{"formula": "Pt", "sg": "Fm-3m", "case": "(110) surface, 8.4 Å film", "xc": "DFT (r2SCAN)", "work function [eV]": 5.5, "experimental value": "work function 5.4 eV ((110) face)"}
{"formula": "RuNiAl2", "case": "(110) film, about 10 Å thick", "xc": "DFT (r2SCAN)", "work function [eV]": 4.9}
{"formula": "Sn2SiC", "sg": "R3m", "case": "(11-20) surface, 5.8 Å film", "xc": "DFT (PBE)", "work function [eV]": 4.4}
{"formula": "In3GaSe4", "case": "In-site Sn (site 3 of 3) in a sheet, 16.7% Sn substitution", "xc": "DFT (PBE)", "work function [eV]": 4.2}
{"formula": "(0001)-oriented Re surface", "sg": "P63/mmc", "case": "11.2 Å thick", "xc": "DFT (PBE)", "work function [eV]": 5.1, "experimental value": "Re (hcp, P63/mmc): work function 5.5 eV ((0001) face, highest reported value)"}
{"formula": "PtCuAl4", "sg": "I422", "case": "(100) surface, 6.1 Å film", "xc": "DFT (PBE)", "work function [eV]": 4.4}
{"formula": "TiS2", "sg": "P-3m1", "case": "sheet, 4 layers", "xc": "optB86b-vdW", "work function [eV]": 6.0}
{"formula": "CoFe", "sg": "R-3m", "case": "(11-20) surface, 6.2 Å film", "xc": "DFT (PBEsol)", "work function [eV]": 4.4}
{"formula": "(11-20)-oriented CoNiSi4 surface", "sg": "R-3m", "case": "7.5 Å thick", "xc": "DFT (LDA)", "work function [eV]": 5.2}
{"formula": "(001)-oriented GaAl4 surface", "sg": "C2/m", "case": "6.1 Å thick", "xc": "DFT (PBEsol)", "work function [eV]": 4.3}
{"formula": "NbP", "sg": "I41md", "case": "(110) surface, 4.7 Å film", "xc": "rev-vdW-DF2", "work function [eV]": 4.9}
{"formula": "(10-11)-oriented Cu4Al surface", "sg": "R-3m", "case": "6.8 Å thick", "xc": "DFT (PBEsol)", "work function [eV]": 4.3}
{"formula": "C", "case": "two-dimensional structure", "xc": "DFT (PBE)", "remark": "doubtful", "work function [eV]": 4.3}
{"formula": "TaTi2Se6", "case": "sheet", "xc": "DFT (LDA)", "work function [eV]": 5.3}
{"formula": "AuIn2", "case": "slab model of the (110) surface, thickness ~9 Å, Pt replacing the outermost Au atoms", "xc": "DFT (PBE)", "work function [eV]": 4.2}
{"formula": "Mn2P2As3Cl3", "sg": "P31m", "case": "two-dimensional structure, layer count 2", "xc": "rev-vdW-DF2", "remark": "doubtful", "work function [eV]": 6.0}